Simulation summary

PBEsol predicts that V4Mo3Ni (P4/mmm) has a calculated band gap Eg of 0.00 eV. PET-OMat-S (machine-learned potential) gives La3LuIn4 (P4/mmm) a C44 of 36.31 GPa and a VRH Poisson's ratio of 0.344. HSE06 predicts that TiCu4 (I4/m) has a mean density of states in a window of roughly ±0.2 eV centred on EF of 0.330 states/eV per atom. HSE06 gives LaPtPdIn (P6_3mc) a mean density of states in a window of roughly ±0.2 eV centred on EF of 0.380 states/eV per atom. HSE06 predicts that FePtNi14 (Amm2) (-2.25% biaxial strain in the (100) plane, other dimensions held) has a magnetic moment per atom of 0.92 μ_B/atom. BEEF-vdW gives NiVSb2 (P63/mmc) a formation energy from the elements of -0.03 eV/atom. r2SCAN gives ordered Cd0.8Zn0.2S (I-4m2) (-0.8% biaxial strain in the (001) plane) a photon energy at which the absorption coefficient reaches 10 μm⁻¹ of 3.191 eV, a reflectivity at 589 nm of 19.66 %, a refractive index n (λ = 589 nm) of 2.564, a refractive index n (λ = 193 nm) of 2.392 and an extinction coefficient at 193 nm of 1.746. PBEsol gives PdIn5 (P4/mmm) a calculated band gap Eg of 0.00 eV. PBE+U gives Cs2Fe3ZrF12 (C2/m) a magnetic moment per atom of 0.22 μ_B/atom. HSE06 gives BaSc2Se4O12 (P-1) a unit-cell parameter a of 5.364 Å, a cell length b of 7.230 Å, a lattice constant c of 7.976 Å, a calculated density of 3.967 g/cc and an average nearest-neighbor distance of 1.785 Å. r2SCAN predicts that M'-LuTaO4 (-0.75% biaxial strain in the (010) plane) has an orientationally averaged effective hole mass (harmonic average) of 2.134 m_0, a median energy of optical transitions of 9.339 eV, a strain energy per atom of 2.004 meV/atom and an average of the two in-plane principal stresses (tension taken as positive) of -2.886 GPa. HSE06 gives tetragonal CaTiO3 (-0.75% uniaxial strain along [001]) a cell volume per atom of 11.1 Å3/atom. Experiment gives unstrained CaTiO3 (I4/mcm) a volume of 11.76 Å³/atom (298 K, diffraction). r2SCAN+rVV10 gives NbRu5CoAl5 (I-4m2) a formation energy from the elements of -0.69 eV/atom. PBEsol gives L10 VPt a C13 of 166.6 GPa, a C33 of 455.3 GPa, a C44 of 180.0 GPa, a VRH Poisson's ratio of 0.257, a longitudinal wave velocity of the polycrystalline aggregate of 5.683 km s⁻¹ and a transverse elastic wave velocity in the polycrystal of 3.250 km s⁻¹. r2SCAN+SOC predicts that Pb3Sn3S4Se2 (P3m1) (remark: doubtful: the cells may differ in a second way, such as a distortion that only some of them made, so their differences needn't come from the stated change) has a cell volume per atom of 26.7 Å3/atom. PBE0 gives ZrTiO4 (Pmmm) a calculated minimum vertical band gap of 4.179 eV. In the lab, ZrTiO4 (alloy, Pbcn) shows a band gap of 3.65 eV (diffuse reflectance at room temperature). r2SCAN predicts that HfZrTi2N4 (R3m) has a mean density of states in a window of roughly ±0.2 eV centred on EF of 0.336 states/eV per atom. SevenNet-l3i5 (machine-learned potential) predicts that TlZn2I5 (C2) has a cell volume per atom of 45.7 Å3/atom. mBJ gives NaYSSe (R3m) (+4.5% shear strain between [0001] and [1-100]) a photon energy at which the absorption coefficient reaches 10 μm⁻¹ of 3.616 eV, a reflectivity at 589 nm of 16.31 %, a refractive index n (λ = 589 nm) of 2.355, an extinction coefficient at 589 nm of 0.000, a refractive index n (λ = 193 nm) of 2.090 and an extinction coefficient at 193 nm of 1.669. r2SCAN predicts that Sr2As2O2Se3 (C2/m) (on the lattice of Sr2Sb2O2Se3) has a calculated minimum vertical band gap of 1.232 eV. PBEsol gives Cs2TeCl4I2 (I4/m) a conduction-band effective mass of 0.35 m_0. HSE06 gives NiRhF6 (R-3) (on the lattice of GeRhF6) a largest local spin magnetic moment μ_spin of 1.786 μB. LDA predicts that C14H12Cl6Si2 (P-1) (at 0.5 GPa) has a calculated band gap Eg of 4.08 eV. N12 gives FeB-type TiSi (Pnma) a cell volume per atom of 14.4 Å3/atom. vdW-DF-cx predicts that TaMn2S6 (C2/m) (spins alternating (010) planes) (remark: doubtful: the result may owe much to the strain of another method's geometry) has a mean density of states in a window of roughly ±0.4 eV centred on EF of 0.509 states/eV per atom. PET-OMat-S (machine-learned potential) gives NiPt3 (Pm-3m) (on the lattice of NiCd3) a G_Hill of 20.47 GPa, an E_VRH of 54.52 GPa, a C11 of 81.47 GPa, a C12 of 40.21 GPa, a C44 of 20.36 GPa and a VRH Poisson's ratio of 0.332. rev-vdW-DF2 predicts that SnO (Pmn2_1) (-0.5% biaxial strain in the (100) plane) has an orientationally averaged effective hole mass (harmonic average) of 0.892 m_0, a strain energy per atom of 0.263 meV/atom and an average of the two in-plane principal stresses (tension taken as positive) of -0.172 GPa. HSE06 predicts that Pt9AuSn2 (P4/mmm) (+2% biaxial strain in the (001) plane) has a cell volume per atom of 16.1 Å3/atom. r2SCAN-L predicts that CoNiAl2 (Pmma) (on the lattice of RhNiAl2) has a mean density of states in a window of roughly ±0.2 eV centred on EF of 0.640 states/eV per atom. HSE06 gives CoPt3Ni4 (C2/m) a magnetic moment per atom of 0.83 μ_B/atom. r2SCAN+rVV10 predicts that Hf3C2Sb (P6_3/mmc) (+1.5% biaxial strain in the (0001) plane) has a calculated band gap Eg of 0.00 eV. SevenNet-0 (machine-learned potential) predicts that TiCo7 (P-6m2) (-0.75% biaxial strain in the (0001) plane) has a cell volume per atom of 11.1 Å3/atom.